Calculated properties

SnWO5 in No. 26
functional: DFT (PBE)
average volume per atom: 18.1 Å³/atom

ZnC2Se2 in No. 7, at p = 8 GPa
functional: PET-MAD-S 1.6 (machine-learned potential)
average volume per atom: 14.1 Å³/atom

Ni3Ag3Al2 in No. 25, +1% (001) biaxial strain
functional: PET-OMat-S (machine-learned potential)
average volume per atom: 14.2 Å³/atom

ordered In0.75Ga0.25Se in No. 156, -2% (0001) biaxial strain
functional: PET-OMAD-S+D3(BJ) (machine-learned potential)
average volume per atom: 25.6 Å³/atom

TaOS in No. 65, at p = 8 GPa
functional: MACE-MPA-0 (machine-learned potential)
average volume per atom: 14.8 Å³/atom

ordered InP0.8As0.2 in No. 44
functional: DFT (PBE)
average volume per atom: 27.0 Å³/atom

PdNiGeSi in No. 6
functional: SevenNet-0 (machine-learned potential)
average volume per atom: 14.3 Å³/atom

MnAs in No. 194, from an initial WZ structure
functional: MACE-MPA-0 (machine-learned potential)
remark: not the ground state
average volume per atom: 20.9 Å³/atom
measured: MnAs (Pnma): volume 16.73 Å³/atom (diffraction)

Al4Te2SeS in P3
functional: DFT-LDA
average volume per atom: 26.0 Å³/atom

rock-salt PbS
functional: r2SCAN meta-GGA
average volume per atom: 26.6 Å³/atom
measured: volume 25.98 Å³/atom (200 K, diffraction)

Ge2Si in P3m1
functional: GFN1-xTB (tight binding)
average volume per atom: 23.5 Å³/atom

GaAlO3 in No. 155, uniaxially strained by +2.4% along [0001]
functional: DFT (PBE)
average volume per atom: 9.6 Å³/atom

ordered Sn0.2Si0.8 in No. 160
functional: GFN1-xTB (tight binding)
average volume per atom: 23.7 Å³/atom

LaCo2B2 in No. 139
functional: SevenNet-l3i5 (machine-learned potential)
average volume per atom: 13.3 Å³/atom

ordered InSe0.75S0.25 in No. 156
functional: PBE+D3(BJ)
average volume per atom: 28.5 Å³/atom

Li2SrSnS4 in No. 121
functional: PBE+D3(BJ)
average volume per atom: 21.9 Å³/atom
measured: volume 21.94 Å³/atom (296 K, diffraction)

Sr2HfFeO6 in No. 225, -0.8% (001) biaxial strain
functional: r2SCAN meta-GGA
average volume per atom: 11.9 Å³/atom

TiMoS3 in No. 11
functional: MACE-MPA-0 (machine-learned potential)
average volume per atom: 17.0 Å³/atom

SnCuO2 in No. 99
functional: DFT-LDA
average volume per atom: 14.6 Å³/atom

CuAsTe in No. 62
functional: r2SCAN meta-GGA
average volume per atom: 24.7 Å³/atom

ordered Ga0.2Al0.8N in No. 160
functional: DFT (PBEsol)
average volume per atom: 10.7 Å³/atom

Rb2PbCl6 in No. 225
functional: r2SCAN meta-GGA
average volume per atom: 30.0 Å³/atom
measured: volume 29.63 Å³/atom (diffraction)

Zr2CO in R-3m, at 7.5 GPa
functional: SevenNet-l3i5 (machine-learned potential)
average volume per atom: 12.4 Å³/atom

Ge in I4/mmm, started as I4/mmm
functional: PET-OMat-S (machine-learned potential)
average volume per atom: 19.5 Å³/atom
measured: Ge (Fd-3m): volume 22.64 Å³/atom (298 K, diffraction)

Nb3VN4 in No. 221
functional: r2SCAN meta-GGA
remark: doubtful: the run may have ended in a false, metastable or unconverged electronic or spin state
average volume per atom: 10.5 Å³/atom

NiCuAl2 in No. 10, +1% (001) biaxial strain
functional: DFT (PBEsol)
average volume per atom: 12.8 Å³/atom

rutile-type ZrO2 in P42/mnm
functional: PET-OMat-S (machine-learned potential)
average volume per atom: 13.1 Å³/atom
measured: ZrO2 (P21/c): volume 11.70 Å³/atom (diffraction)

Cd2PI in No. 156
functional: MACE-MPA-0 (machine-learned potential)
average volume per atom: 32.7 Å³/atom

KLaRu2Se6 in No. 123
functional: MACE-MPA-0 (machine-learned potential)
average volume per atom: 23.7 Å³/atom

YSc2In2N5 in I4mm
functional: SevenNet-l3i5 (machine-learned potential)
average volume per atom: 12.9 Å³/atom

rock-salt PbSe in Fm-3m, -0.5% biaxial strain in the (111) plane
functional: MACE-MPA-0 (machine-learned potential)
average volume per atom: 30.1 Å³/atom
measured: unstrained PbSe (Fm-3m): volume 28.67 Å³/atom (298 K, diffraction)

TaNb in P4/nmm, P4/nmm order with 25% unlike pairs
functional: PET-OMat-S (machine-learned potential)
average volume per atom: 18.3 Å³/atom